DFT results

A (10-10) slab of trigonal Pb<sub>2</sub>Sn<sub>4</sub>S<sub>3</sub>Se<sub>3</sub> (P-3m1) (film thickness 10.8 Å) was studied in HSE12, where its calculated band gap equals 0.89 eV.
Mn2 Si1 Y1(11-20) (R3m) (5.8 Å film) was studied in PBEsol (remark: doubtful), where its calculated band gap equals 0.00 eV.
A thin film exposing the (110) face of LaScAgGa (ca. 13 Å thick, outermost gallium exchanged for tin) was studied in PBEsol, where its calculated band gap equals 0.00 eV.
Experimentally, TiAs (P63/mmc) has a band gap of 0 eV (metallic, no gap). Within PBEsol, cubic TiAs (P2<sub>1</sub>3) is found to have a calculated band gap of 0.00 eV.
Experimentally, bulk GaAs0.4P0.6 (alloy, F-43m) has a band gap of 2.1 eV (300 K). Within HSE06, a (100) slab of orthorhombic Ga<sub>5</sub>P<sub>3</sub>As<sub>2</sub> (Imm2) (film thickness 5.9 Å) is found to have a calculated band gap of 0.99 eV.
Experiment gives bulk Ti (P63/mmc) a band gap of 0 eV (a metal, no gap). A (10-11) slab of ω-Ti (film thickness 20.5 Å) was studied in LDA, where its calculated band gap equals 0.00 eV.
As measured, bulk PbSe (Fm-3m) has a band gap of 0.28 eV (300 K). Within PBEsol, a (10-10) slab of hexagonal PbSe (P6<sub>3</sub>/mmc) (film thickness 7.3 Å) is found to have a calculated band gap of 0.44 eV.
Within HSE06, the (100) surface of BaBiS2F (P4/nmm) (10.5 Å film) is found to have a calculated band gap of 0.30 eV.
A (11-20) slab of hexagonal Mn<sub>2</sub>AsSb (P-6m2) (film thickness 7.5 Å) was studied in PBEsol+DMFT, where its calculated band gap equals 0.00 eV.
Within r2SCAN, a (11-20) slab of rhombohedral Zr<sub>6</sub>InC (R-3) (film thickness 8.5 Å) is found to have a calculated band gap of 0.00 eV.
Measurements on In3PAs2 (alloy, F-43m) find a band gap of 0.7 eV (0 K, transmission edge and photoluminescence). Within LAK, orthorhombic In<sub>3</sub>PAs<sub>2</sub> (Imm2) is found to have a calculated band gap of 0.85 eV.
Within r2SCAN+D3(BJ)-ATM, a (010) slab of monoclinic Sr<sub>3</sub>Cd<sub>2</sub>P<sub>4</sub> (C2/m) (film thickness 4.3 Å) is found to have a calculated band gap of 0.63 eV.
An isolated sheet of monoclinic Hf<sub>2</sub>ZrTaS<sub>8</sub> (C2/m) (thickness 1 layer) was studied in r2SCAN+D3(BJ), where its calculated band gap equals 0.00 eV.
Cd4HgSeTe4 (Cm) was studied in HSE06, where its calculated band gap equals 0.85 eV.
Within LDA, an isolated sheet of monoclinic Mo<sub>2</sub>S<sub>2</sub>SeTe (Cm) (2-layer-thick film) is found to have a calculated band gap of 0.84 eV.
Within rev-vdW-DF2, a (11-20) slab of rhombohedral In<sub>3</sub>Se (R-3m) (film thickness 5.9 Å) is found to have a calculated band gap of 0.00 eV.